Q: What does PBEsol give for the (11-20) surface of CoCu3Al2 [R-3m] (3.9 Å film)?
A: The net spin moment is 0.21 μ_B/atom.

Q: What does PBE+D3(BJ) give for the Sr2SeS(110) surface [P4/mmm] (6.2 Å film)?
A: The conduction band minimum below the vacuum level is 1.92 eV.

Task: estimate the r2SCAN result for the (11-20) surface of Rb2PtC2 [P-3m1] (8.2 Å film).
Answer: surface energy γ 0.40 J m⁻²

Q: What does PET-MAD-S 1.6 (machine-learned potential) give for KNaNiF6 [F-43m]?
A: The θD from the mean sound velocity is 273.4 K.

Q: What does PBEsol give for a (111)-oriented film of Zr (about 10 Å thick, with Ta for the outermost Zr)?
A: The work function Φ is 4.62 eV.

Q: What does PET-MAD-S 1.6 (machine-learned potential) give for La2MgZn [P4/mmm]?
A: The K0 is 35 GPa.

Q: What does r2SCAN+D3(BJ) give for a two-dimensional crystal of γ-GaSe [R3m] (3 layers)?
A: The calculated band gap is 1.83 eV.
Experiment gives GaSe (R3m) a band gap of 2.3 eV (film, doped, 3 layers, 77 K, Scanning tunnelling spectroscopy).

Q: What does rVV10 give for ScZr3Si4 [Imm2]?
A: The DOS within ~0.4 eV of EF is 0.395 states/eV per atom.

Task: estimate the LDA result for substitutional chlorine on the sulfur site (ClS) (next to 3 W) in NbWS4 [P-6m2] (1 in 16) (remark: doubtful: it includes the strain energy of another functional's geometry).
Answer: substitution energy 0.57 eV

Task: estimate the PBEsol result for Ga2AlAs3 [P3m1].
Answer: heat of formation -0.35 eV/atom

Q: What does PBE give for substitutional silicon on the gallium site (SiGa) (site 2 of 2) in Ga3Al2As5 [Cm] (1 in 9)?
A: The cell length a is 7.042 Å, the b-axis lattice constant is 20.36 Å, the lattice constant c is 4.088 Å, the avg. dopant–NN distance (4 neighbors) is 2.441 Å and the per-atom volume change ΔV/V0 is 0.525 %.

Q: What does r2SCAN give for the (100) surface of CoPd [Pmmn] (5.3 Å film)?
A: The net spin moment is 1.22 μ_B/atom.

Q: What does r2SCAN give for the chalcopyrite LiGaSe2(110) surface (8.3 Å film)?
A: The surface energy γ is 0.46 J m⁻².

Q: What does PBEsol give for Na2Sb2TeSe3 [Pm]?
A: The average distance between Te and its 6 nearest neighbours is 3.076 Å and the average distance between Se and its 6 nearest neighbours is 2.966 Å.

Task: estimate the PBEsol result for diamond cubic Si [Fd-3m].
Answer: cell length a 5.436 Å, density ρ 2.323 g/cm^3, average distance from each atom to its closest neighbor 2.354 Å and average distance between Si and its 4 nearest neighbours 2.354 Å
Experiment gives it a = 5.43 Å (diamond, 300 K) and a density of 2.33 g/cm³ (cubic, 298 K).

Q: What does PBEsol give for MgZn3O4 [Amm2]?
A: The cell length a is 3.264 Å, the b-axis lattice constant is 7.797 Å, the lattice constant c is 7.791 Å, the density ρ is 4.765 g/cm^3, the average distance from each atom to its closest neighbor is 1.944 Å and the shortest nearest-neighbor distance is 1.940 Å.